Computed values

ZrTiSi2 (space group P21/m)
functional: r²SCAN
density of states N(E) averaged over approximately EF ± 0.2 eV: 0.263 states/eV per atom

ordered PtGe0.5Si0.5 (space group Pmc2_1), +1.6% uniaxial strain along [100]
functional: r²SCAN
density of states N(E) averaged over approximately EF ± 0.2 eV: 0.214 states/eV per atom

rock salt YBi (space group Fm-3m)
functional: GGA-PBEsol
density of states N(E) averaged over approximately EF ± 0.2 eV: 0.152 states/eV per atom
mean Fermi speed: 7.378 10⁵ m/s

ThAu2 (space group P6/mmm), at 3 GPa
functional: WC
density of states N(E) averaged over approximately EF ± 0.2 eV: 0.606 states/eV per atom
mean Fermi speed: 4.902 10⁵ m/s

ZrNb2N3 (space group P-3m1), at 4 GPa
functional: GGA-PBE
density of states N(E) averaged over approximately EF ± 0.2 eV: 0.393 states/eV per atom

Rb2WCl6 (space group Fm-3m), at 0.5 GPa
functional: GGA-PBE
density of states N(E) averaged over approximately EF ± 0.2 eV: 1.284 states/eV per atom

TiTaRuCu (space group F-43m), at 6 GPa
functional: GGA-PBE
density of states N(E) averaged over approximately EF ± 0.2 eV: 0.776 states/eV per atom
mean Fermi speed: 2.684 10⁵ m/s

ordered In0.5Ga0.5SbN2 (space group P3m1)
functional: r2SCAN+rVV10
density of states N(E) averaged over approximately EF ± 0.2 eV: 0.230 states/eV per atom

TaNbO4 (space group Cmmm)
functional: PW91
density of states N(E) averaged over approximately EF ± 0.2 eV: 0.502 states/eV per atom

tetragonal SnP, -3% biaxial strain in the (001) plane
functional: GGA-PBEsol
density of states N(E) averaged over approximately EF ± 0.2 eV: 0.240 states/eV per atom
mean Fermi speed: 13.50 10⁵ m/s

rock-salt CrN (space group Fm-3m)
functional: MS2
remark: not the ground state
density of states N(E) averaged over approximately EF ± 0.2 eV: 0.607 states/eV per atom
mean Fermi speed: 2.285 10⁵ m/s
spin polarization P close to the Fermi level: 74.93 %
maximum spin magnetic moment on a single atom: 2.513 μB
experiment: ordered moment 2.4 μB (for Cr, in the orthorhombic phase below the Néel point, by neutron diffraction)

SrZrPt2Bi2 (space group R3m)
functional: DFT-LDA
density of states N(E) averaged over approximately EF ± 0.2 eV: 0.146 states/eV per atom